Computed values

Li₅F₃Cl₂ [R3̄m], at 1.5 GPa | PBEsol | theoretical smallest direct gap 4.637 eV
wurtzite InP [P6₃mc] | r2SCAN (remark: without LO-TO splitting) | highest zone-center phonon frequency 332 cm-1; vs measured: InP (zinc blende (B3), F-43m): highest zone-centre phonon = 306.9 cm⁻¹ (confocal micro-Raman)
B₂AsSb [P3m1] | PET-OMat-S+D3(BJ) (machine-learned potential) | shear modulus (Hill average) 96.87 GPa | Young's modulus (Hill average) 227.2 GPa | elastic constant C11 252.3 GPa | elastic constant C12 58.07 GPa | elastic constant C13 29.36 GPa | elastic constant C33 303.8 GPa
α-NaAlO₂ [R3̄m], biaxially strained by +2.4% in the (0001) plane | PBE | theoretical smallest direct gap 4.466 eV
Tl₈C₄Te₂SeS [R3m], biaxially strained by -2% in the (112̄0) plane | PBEsol | energy relative to the unstrained cell 5.364 meV/atom | mean in-plane stress, positive in tension -1.803 GPa
Ti₂CN [R3̄m], biaxially strained by +1% in the (0001) plane | PBEsol | volume 9.7 Å³/atom
CaGa₂ [R3̄m] | PBEsol | density of states at the Fermi level 0.601 states/eV per atom
Al4B3P7 [Cm], -0.5% biaxial strain in the (001) plane | PET-OMAD-S+D3(BJ) (machine-learned potential) | energy relative to the unstrained cell 0.531 meV/atom | mean in-plane stress, positive in tension -1.104 GPa
W₄S₅Se₃ [P3m1], biaxially strained by -3% in the (0001) plane | PBE+D3(BJ) | volume 17.4 Å³/atom
GeSi₅N₈ [Pm], biaxially strained by -0.75% in the (100) plane | GFN1-xTB (tight binding) | hole mass (harmonic mean over directions) 1.827 m_e | energy relative to the unstrained cell 1.353 meV/atom | mean in-plane stress, positive in tension -2.518 GPa
Cs₂CuScCl₆ [P3̄m1], (112̄0)-plane biaxial strain: -1.5%, cell clamped out of plane | PBEsol | mean distance to the nearest neighbour 2.692 Å | shortest distance from Sc to its first shell of neighbours 2.469 Å | longest distance from Sc to its first shell of neighbours 2.473 Å
Ge₇C [P4̄3m] | GFN1-xTB (tight binding) | bulk modulus 84 GPa